KNaIn2I3Br (space group Pm); SCAN; computed bandgap energy 2.71 eV
Ba2Fe2Rh2As3P (space group C2); PBEsol+DMFT; computed bandgap energy 0.00 eV
CsKAg2Te2 (space group P-3m1); r²SCAN+D3(BJ); computed bandgap energy 1.01 eV
Li3AgCl4 (space group R3m); optB86b-vdW; computed bandgap energy 2.69 eV
Mg4Mn4Sn2SiGe (space group Imm2); DFT (r2SCAN); computed bandgap energy 0.00 eV
GdRhH6 (space group R-3m); revM06; computed bandgap energy 3.52 eV
Ba2LaTaO6 (space group C2/m); MGGAC; computed bandgap energy 4.29 eV
MgHg3Se4 (space group P-43m); HSE03; computed bandgap energy 0.58 eV
MgTi3C (space group Pm-3m); DFT (r2SCAN); computed bandgap energy 0.00 eV
Rb2H2Te (space group C2/c); r²SCAN+D3(BJ)-ATM; computed bandgap energy 3.58 eV
Cu2ZnI4 (space group I-42m), +2% uniaxial strain along [100], other dimensions held; GW (G0W0@r²SCAN); computed bandgap energy 2.85 eV [experimental value: Cu2ZnI4 (I-42m): band gap 3.1 eV (film, optical absorption)]
InTaO4 (space group Cmmm), +4.5% biaxial strain in the (001) plane; hybrid DFT (HSE06); computed bandgap energy 3.79 eV
NaAgSe (space group Cmme), on the lattice of NaAgS; hybrid DFT (HSE06); computed bandgap energy 2.93 eV
zinc-blende BeS (space group F-43m), +2% biaxial strain in the (110) plane, other dimensions held; hybrid DFT (HSE06); computed bandgap energy 4.04 eV [experimental value: unstrained BeS (F-43m): band gap 5.5 eV]
MnAl4 (space group Im-3m); DFT (PBEsol); computed bandgap energy 0.00 eV
Pd5Cu (space group P-62m); DFT (r2SCAN); computed bandgap energy 0.00 eV
NbS2 (space group R-3m); rMS-RPBEl; computed bandgap energy 0.00 eV [experimental value: NbS2 (2H, P63/mmc): band gap 0 eV (a metal, no gap)]
CaRuO4 (space group I41/a); hybrid DFT (HSE06); computed bandgap energy 2.04 eV
PbZn3Se2Te2 (space group Cm), on the lattice of CdZn3Se2Te2; hybrid DFT (HSE06); computed bandgap energy 1.40 eV
In2TiF6 (space group C2/m), +4.5% shear strain between [001] and [010]; DFT (PBEsol) (remark: doubtful); computed bandgap energy 1.48 eV
TiAu (space group P4/mmm); hybrid DFT (HSE06); computed bandgap energy 0.00 eV
VSTe (space group P3m1), on the lattice of SnSTe; rVV10+SOC; computed bandgap energy 0.00 eV
Cd4SnS3Se2 (space group Imm2), on the lattice of Pb4SnS3Se2; HISS (remark: doubtful); computed bandgap energy 0.98 eV
InGa3Al2Sb6 (space group P3m1); M05-2X; computed bandgap energy 2.93 eV
SrHfO3 (space group Cmcm); mBEEF; computed bandgap energy 3.77 eV [experimental value: SrHfO3 (cubic perovskite, Pm-3m): band gap 6.1 eV]
TiAl (space group Pmma); DFT (r2SCAN); computed bandgap energy 0.00 eV [experimental value: TiAl (P4/mmm): band gap 0 eV (metallic, no gap)]
LiAlSnS4 (space group I-4); hybrid DFT (HSE06); computed bandgap energy 3.66 eV
Fe2Pd5Pt (space group I4/mmm); hybrid DFT (HSE06); computed bandgap energy 0.00 eV
LaCu2BiO2Te2 (space group P4mm); DFT (PBEsol) (remark: doubtful: the gap is so narrow that the bands may be crossed or inverted); computed bandgap energy 0.07 eV
In4SeS3 (space group Cm); rVV10; computed bandgap energy 0.24 eV
Rb2InH5 (space group I4mm); HISS; computed bandgap energy 2.86 eV
HfAu (space group P4/nmm); hybrid DFT (HSE06); computed bandgap energy 0.00 eV